DFT-PBE run on Ti4CoNiCu2 (P4mm), +1.2% biaxial strain in the (110) plane finished: net magnetic moment = 0.15 μB/atom
DFT-PBEsol run on BaO6SrTa2 (P4/mmm, no. 123), -0.8% uniaxial strain along [100] finished: computed band gap = 0.00 eV
SevenNet-0 (machine-learned potential) run on FeInO3 (R-3, no. 148) (remark: without LO-TO splitting) finished: highest zone-center phonon frequency = 581 cm-1
DFT-PBEsol run on orthorhombic BaI2 (Pnma) finished: computed band gap = 3.40 eV
DFT-PBE run on B3Ni4 (C2/c, no. 15) finished: volume = 8.6 Å³/atom; vs observed: volume = 8.52 Å³/atom (diffraction)
DFT-PBE run on Nb2O5 (Pmm2) finished: hole mass (harmonic mean over directions) = 1.972 m_e
WC run on LiNiSi2 (Cmcm, no. 63) finished: density of states within about 0.2 eV of the Fermi level = 0.397 states/eV per atom
DFT-PBEsol run on Ge2MoSi4W2 (Cm, no. 8) finished: shortest distance from Ge to its first shell of neighbours = 2.628 Å, longest distance from Ge to its first shell of neighbours = 2.714 Å